{"formula": "Ba3OS2", "sg": "P-3m1", "xc": "HSE", "calculated minimum direct band gap [eV]": 3.226}
{"formula": "Y2GaAlN4 (yttrium gallium aluminum nitride)", "sg": "I-4", "case": "keeping the In2GaAlN4 lattice", "xc": "PBE0", "calculated minimum direct band gap [eV]": 4.577}
{"formula": "In3Ga2Sb5", "sg": "I-4m2", "xc": "HSE", "calculated minimum direct band gap [eV]": 0.324}
{"formula": "MgSe (magnesium selenide)", "sg": "P4/nmm", "xc": "HSE06+D3", "calculated minimum direct band gap [eV]": 3.045, "experiment": "MgSe (zinc blende, F-43m): band gap = 4.05 eV (300 K)"}
{"formula": "MgCdSSe", "sg": "Cm", "xc": "GGA-PBEsol", "calculated minimum direct band gap [eV]": 1.616}
{"formula": "LiGaS2", "sg": "I-42d", "xc": "GW (G0W0@HSE06)", "calculated minimum direct band gap [eV]": 5.095, "experiment": "LiGaS2 (Pna21): band gap = 4.15 eV"}
{"formula": "wolframite-type MoMgO4", "case": "(001) biaxial strain, ε = -3.6%", "xc": "HSE", "calculated minimum direct band gap [eV]": 3.997, "experiment": "unstrained MoMgO4 (C2/m): band gap = 4.97 eV (single crystal, optical absorption edge)"}
{"formula": "B3AlP2Sb2", "sg": "P3m1", "xc": "HISS", "calculated minimum direct band gap [eV]": 1.401, "hole conductivity effective mass (directional harmonic mean) [m_e]": 0.301, "GH [GPa]": 92.29, "Young's modulus (Voigt–Reuss–Hill average) [GPa]": 219.6, "elastic stiffness c11 [GPa]": 249.6, "elastic stiffness c12 [GPa]": 54.82}